Computed values

Compound  Symmetry  System  Functional  Volume [A^3/atom]  experiment
MgCu2SiS2Se2  Fmm2  -  HSE06  20  -
B6N5Sb  Pmm2  -  GFN1-xTB (tight binding)  8  -
In2AlGaP2Sb2  Cm  -1.6% biaxial strain in the (010) plane  PET-MAD-S 1.6 (machine-learned potential)  27  -
Al1 Ca1 Sr2  P4mm, tetragonal  -  HISS  40  -
Ag1 Hf1 Ta1  P4/nmm, tetragonal  -  mBEEF  18  -
ordered Hf0.5Zr0.5O2  Cmmm, orthorhombic  at 9 GPa  LDA  12  -
gallium vanadate  Cmcm, orthorhombic  -  r2SCAN+D3(BJ)-ATM  11  -
NiLuZn  P-62m  -  r2SCAN  17  -
Zn5S2Se3  Imm2  -1.2% uniaxial strain along [010]  PBEsol  21  -
selenium  P3121, trigonal  -  r2SCAN+D3(BJ)  27  volume 27.26 Å³/atom (diffraction)
Al3 Cu1 Ni2  P2/m, monoclinic  -  PET-OMat-S (machine-learned potential)  12  -
Ni1 Ru2 W1  P4/mmm, tetragonal  -  r2SCAN  13  -
ordered TiIn0.2Al0.8  P4/mmm, tetragonal  -  rev-vdW-DF2  17  -
Sr3Ga2SnSi  Imm2  -  r2SCAN+rVV10+SOC  29  -
As4 Ba3 Cu2 Mg2  P-3m1, trigonal  -  PBE0  26  -
Cu1 In1 Y1  P-62m, hexagonal  -  HSE06  21  -